First-principles data

ordered Ta₀.₂₅Nb₀.₇₅CoP [No. 6] by PBEsol -> computed band gap 0.00 eV
Co2NiAg3 [P3m1], +1% biaxial strain in the (0001) plane by MACE-MPA-0 (machine-learned potential) -> strain energy per atom 2.414 meV atom⁻¹, average in-plane stress (σ_xx + σ_yy)/2 (tensile > 0) 2.551 GPa
MnRu₅Si₄ [No. 123] by PET-OMat-S (machine-learned potential) (remark: not the ground state) -> single-crystal elastic constant C44 85.32 GPa, ν (Hill average) 0.289, longitudinal sound speed in the polycrystalline material 6.516 km/s, S-wave velocity of the polycrystalline material 3.548 km/s, θ_D from the mean sound velocity 503.7 K
GdCoGe₃ [No. 31] by PET-OMat-S (machine-learned potential) -> atomic volume 18.5 Å3/atom
Zr3PtNiAgAl3 [P-6] by mBEEF -> density of states within about 0.2 eV of the Fermi energy 0.539 states/eV per atom
C₂N₂Se [No. 64], at a pressure of 6 GPa by rVV10 (remark: without LO-TO splitting) -> ω_max(Γ) 2213 cm⁻¹
Ag [No. 229], +3.6% axial strain in the [001] direction by r²SCAN -> density of states within about 0.2 eV of the Fermi energy 0.267 states/eV per atom, mean Fermi velocity ⟨v_F⟩ 14.49 10⁵ m/s, uniaxial stress σ (positive in tension) -1.107 GPa
SrAg₆As₂ [No. 123] by HSE06 (remark: doubtful: it includes the strain energy of another functional's geometry) -> E_f -0.28 eV/atom
W2Co2NiRh [C2], -1.6% biaxial strain in the (001) plane by r²SCAN -> d_max from Co to its first coordination shell 2.663 Å, ε_⊥ (normal to the (001) plane) 1.151 %
CaTiF₅ [No. 71] by PBEsol (remark: not the ground state; doubtful: it relaxed to a cell whose proportions differ from the given one's by over 8%) -> atomic volume 15.2 Å3/atom [observed: CaTiF5 (C2/c): volume 14.94 Å³/atom (293 K, diffraction)]
HfZr₂S₃Se₃ [No. 8], +1.6% (001) biaxial strain by rev-vdW-DF2 -> computed minimum direct energy gap 0.817 eV
Tl₂TeS₄ [No. 12] by PET-OMat-S+D3(BJ) (machine-learned potential) -> K_0 19 GPa
VFeGa [No. 107] by RPA@PBEsol (remark: doubtful: it includes the strain energy of another functional's geometry) -> E_f -0.19 eV/atom
Al₆PSb₅ [No. 47], at a pressure of 3 GPa by r²SCAN -> cell length a 3.167 Å, lattice constant b 7.088 Å, c 10.71 Å, crystal density 5.537 g cm⁻³, average nearest-neighbor distance 2.836 Å, shortest P nearest-neighbour distance 2.589 Å
In₂B₃N₃P₂ [No. 119] by r²SCAN -> crystal density 4.638 g cm⁻³, average nearest-neighbor distance 1.839 Å, cell length a 2.732 Å, c 35.11 Å, average of the 2 shortest interatomic distances from the In site 2.283 Å
BaGd₂Se₃ [No. 12], under biaxial strain of +1.6% in the (100) plane, other dimensions fixed by r²SCAN -> density of states within about 0.4 eV of the Fermi energy 0.654 states/eV per atom, maximum spin magnetic moment on a single atom 7.120 Bohr magnetons, strain energy per atom 6.472 meV atom⁻¹, average in-plane stress (σ_xx + σ_yy)/2 (tensile > 0) 2.211 GPa
RbKHfCl6 [I-4] by RS-DDH+SOC -> computed minimum direct energy gap 7.125 eV
PtZn2Ge [P63/mmc], +1.5% biaxial strain in the (0001) plane by PBEsol -> atomic volume 16.1 Å3/atom
TiV3Co4Ge4 [Pm] by AM05 (remark: doubtful: it includes the strain energy of another functional's geometry) -> E_f -0.46 eV/atom
InMnGaCl₆ [No. 149], nonmagnetic calculation by PBEsol -> computed band gap 0.00 eV
FeZn₃O₄ [No. 38], spiral order, spins rotating in 120° steps by PBEsol+U -> magnetic moment per atom 0.00 μB per atom
Sc₂BC₂ [No. 139], -0.75% (001) biaxial strain by MACE-MPA-0 (machine-learned potential) -> strain energy per atom 1.652 meV atom⁻¹, average in-plane stress (σ_xx + σ_yy)/2 (tensile > 0) -3.070 GPa
Lu2NO [R-3m] by SevenNet-l3i5 (machine-learned potential) (remark: without LO-TO splitting) -> ω_max(Γ) 426 cm⁻¹
CrCo₂Zn₃ [No. 65] by PET-OMat-S (machine-learned potential) -> isotropic shear modulus μ (Hill approximation) 50.13 GPa, Young's modulus E in the Hill approximation 131.3 GPa, ν (Hill average) 0.309, longitudinal sound speed in the polycrystalline material 4.800 km/s, S-wave velocity of the polycrystalline material 2.521 km/s, θ_D from the mean sound velocity 358.4 K